InAlP2 in P3m1 | PBEsol on HSE06 bands with spin–orbit coupling | 300 K ab-plane hole mobility μh 183.5 cm2/V·s | c-axis hole mobility at 300 K 77.86 cm2/V·s | hole mobility along the stress direction at 300 K 77.86 cm2/V·s | average hole mobility perpendicular to the stress at 300 K 183.5 cm2/V·s
trigonal AlInN₂ in P3m1 | PBEsol on HSE06 bands with spin–orbit coupling | 300 K ab-plane hole mobility μh 47.29 cm2/V·s | c-axis hole mobility at 300 K 16.65 cm2/V·s | μp (∥ strained plane, avg., 300 K) 31.97 cm2/V·s | 300 K hole mobility in the direction normal to the strained plane 47.29 cm2/V·s
wurtzite SZn | PBEsol on HSE06 bands with spin–orbit coupling | 300 K ab-plane hole mobility μh 41.68 cm2/V·s | c-axis hole mobility at 300 K 28.50 cm2/V·s | hole mobility along the stress direction at 300 K 41.68 cm2/V·s | average hole mobility perpendicular to the stress at 300 K 35.09 cm2/V·s [experimental value: SZn (phase not stated): hole mobility = 10 cm²/(V s) (300 K, high purity), hole mobility = 10 cm²/(V s) (single crystal, 300 K); SZn (β, zincblende, F-43m): hole mobility = 10 cm²/(V s)]
trigonal HfS₄Sn in P3m1 | PBEsol on HSE06 bands with spin–orbit coupling | 300 K ab-plane hole mobility μh 32.99 cm2/V·s | μp (∥ strained plane, avg., 300 K) 32.99 cm2/V·s
rhombohedral InTe in R3m | PBEsol on HSE06 bands with spin–orbit coupling | 300 K ab-plane hole mobility μh 156.2 cm2/V·s | c-axis hole mobility at 300 K 724.1 cm2/V·s | μp (∥ strained plane, avg., 300 K) 156.2 cm2/V·s | 300 K hole mobility in the direction normal to the strained plane 724.1 cm2/V·s [experimental value: InTe (I4/mcm): hole mobility = 35 cm²/(V s) (single crystal, 7.5e+19 carriers per cm³, in the basal plane, 300 K, Hall mobility, Hall effect and resistivity along [110]), hole mobility = 10 cm²/(V s) (single crystal, 7.5e+19 carriers per cm³, 300 K, Hall mobility, Hall effect and resistivity along c), hole mobility = 21 cm²/(V s) (polycrystal, 6.8e+19 carriers per cm³, 295 K, Hall mobility, Hall effect and resistivity)]
tetragonal SeTeZn₂ in P4̄m2 | PBEsol on HSE06 bands with spin–orbit coupling (remark: doubtful) | 300 K ab-plane hole mobility μh 158.1 cm2/V·s | c-axis hole mobility at 300 K 95.07 cm2/V·s | hole mobility along the stress direction at 300 K 95.07 cm2/V·s | average hole mobility perpendicular to the stress at 300 K 158.1 cm2/V·s
trigonal Al₂As₂GaP in P3m1 | PBEsol on HSE06 bands with spin–orbit coupling | 300 K ab-plane hole mobility μh 493.3 cm2/V·s | c-axis hole mobility at 300 K 76.82 cm2/V·s | μp (∥ strained plane, avg., 300 K) 493.3 cm2/V·s | 300 K hole mobility in the direction normal to the strained plane 76.82 cm2/V·s
tetragonal AlB₂N₃ in I4̄m2 | PBEsol on HSE06 bands with spin–orbit coupling | 300 K ab-plane hole mobility μh 93.71 cm2/V·s | c-axis hole mobility at 300 K 73.66 cm2/V·s | μp (∥ strained plane, avg., 300 K) 83.68 cm2/V·s | 300 K hole mobility in the direction normal to the strained plane 93.71 cm2/V·s